First-principles data

At the Stillinger-Weber (force field) level, monoclinic Cd6S2Te3Se in Cm shows a shear modulus (Hill average) of 25.62 GPa, a Young's modulus (Hill average) of 65.38 GPa, a highest zone-centre vibration of the computed cell of 344.5 cm⁻¹, an energy of mixing from Cd3STe2 and Cd3SSe2 in the P3m1 structure of 5.279 meV/atom, a Poisson's ratio (Hill average) of 0.276 and a longitudinal speed of sound in a polycrystal of 3.845 km/s.

In experiments on YTaO4 (P2/c), the Young's modulus is 182 GPa (film, nanoindentation). According to DFT-PBEsol, YTaO4 in C2/m has a shear modulus (Hill average) of 38.86 GPa, a Young's modulus (Hill average) of 107.7 GPa, a Poisson's ratio (Hill average) of 0.386, a longitudinal speed of sound in a polycrystal of 5.847 km/s and a transverse speed of sound in a polycrystal of 2.519 km/s.

At the MACE-MPA-0 (machine-learned potential) level, trigonal intermetallic Sc2CuGa3 in P3m1 shows a shear modulus (Hill average) of 58.57 GPa, a Young's modulus (Hill average) of 141.1 GPa, an elastic constant C11 of 176.5 GPa, an elastic constant C12 of 51.31 GPa, an elastic constant C13 of 44.54 GPa and an elastic constant C33 of 105.1 GPa.

At the MACE-MPA-0 (machine-learned potential) level, Ca2NiPdIn4 in Amm2 shows a shear modulus (Hill average) of 27.18 GPa, a Young's modulus (Hill average) of 69.40 GPa, a Poisson's ratio (Hill average) of 0.277, a longitudinal speed of sound in a polycrystal of 3.690 km/s, a transverse speed of sound in a polycrystal of 2.050 km/s and an elastic Debye temperature of 240.4 K.